First-principles data

GaN by r²SCAN => a 3.188 Å, lattice constant c 5.192 Å; vs measured: a = 3.19, c = 5.18 Å (2H)
YbAs in Fm-3m by optB86b-vdW => volume 23.7 Å³ per atom; vs measured: volume = 23.12 Å³/atom (diffraction)
NaH in Fm-3m by revTPSS => a 4.801 Å; vs measured: a = 4.88 Å (rock salt, X-ray diffraction)
half-Heusler HfPdSn by GGA-PBE => a 6.366 Å; vs measured: a = 6.299 Å (diffraction)
Sr in Fm-3m by LAK => magnetic moment per atom 0.00 μB/atom
rock-salt LaSe in Fm-3m by BLYP => a 6.225 Å; vs measured: a = 6.06 Å (rock-salt)
Na2Ti2As2O in I4/mmm by HSEsol => volume 17.5 Å³ per atom
CdCl2-type NiI2 in R-3m by PBE0 => site-resolved spin magnetic moment of Ni 1.55 Bohr magnetons; vs measured: ordered moment = 1.6 μB (for Ni, 4.2 K, neutron diffraction)
NdTe2 in P4/nmm by r²SCAN => a 4.518 Å, lattice constant c 9.147 Å; vs measured: a = 4.377, c = 9.06 Å (Cu2Sb type)
NaBrO3 in P2_13 by HSEsol => ε_s 5.8; vs measured: static permittivity = 5.7 (298 K, at 1 kHz, constant stress)
nantokite (CuCl) by vdW-DF3-opt2 => heat of formation -0.53 eV/atom; vs measured: formation enthalpy = -32.5 kcal/mol (298 K)
brownmillerite-type Ca2Fe2O5 by PET-OMATPES (a learned potential that was trained on r2SCAN), at its own relaxed structure and not DFT's => volume 12.4 Å³ per atom; vs measured: volume = 12.40 Å³/atom (diffraction)
NaB3O5 in P2_1/c by HSEsol => theoretical smallest direct gap 7.07 eV
CsGeI3 in R3m, on the r2SCAN+rVV10 structure by G₀W₀@r2SCAN, plus r2SCAN's shift by spin-orbit coupling => theoretical energy gap 1.33 eV; vs measured: band gap = 1.63 eV
zabuyelite (Li2CO3) in C2/c by GGA-PBEsol => a 8.325 Å, unit-cell parameter b 4.983 Å, lattice constant c 6.170 Å, angle β between lattice vectors a and c 114.12 deg; vs measured: a = 8.345, b = 4.975, c = 6.16 Å (4 K, neutron powder diffraction, on the paper's own axes)
cubic CsPbCl3 in Pm-3m by LAK => volume 37.3 Å³ per atom; vs measured: volume = 35.22 Å³/atom (diffraction)